At the PBEsol level, tetragonal thallium indium ditelluride (#140) shows a longitudinal elastic wave velocity of 2.50 km/s, a speed of sound (shear) of 1.43 km/s and a θD of 149 K. Measurements on it find a Debye temperature of 148 K (TlSe type).
At the optB86b-vdW level, orthorhombic C2 Lu1 Ni1 (#38) shows a longitudinal elastic wave velocity of 5.79 km/s, a speed of sound (shear) of 3.35 km/s and a θD of 487 K. In the lab, C2 Lu1 Ni1 (monoclinic CDW superstructure, Cm) shows a Debye temperature of 500 K (single crystal, calorimetric, low temperature specific heat).
At the revPBE+D3 level, fluorite-type LuH2 (Fm-3m) shows a longitudinal elastic wave velocity of 4.31 km/s, a speed of sound (shear) of 2.54 km/s and a θD of 384 K. Measurements on it find a Debye temperature of 361 K.
At the BEEF-vdW level, orthorhombic FeSi2 (iron disilicide) (#64) shows a longitudinal elastic wave velocity of 8.42 km/s, a speed of sound (shear) of 5.10 km/s and a θD of 724 K. Experiment gives it a Debye temperature of 618 K (β, powder, 300 to 850 K, from temperature dependence of Mössbauer absorption area, Mössbauer f-factor).
According to r2SCAN, A15 Nb3Au has a longitudinal elastic wave velocity of 5.04 km/s, a speed of sound (shear) of 2.48 km/s and a θD of 311 K. As measured, it has a Debye temperature of 280 K (A15, calorimetric).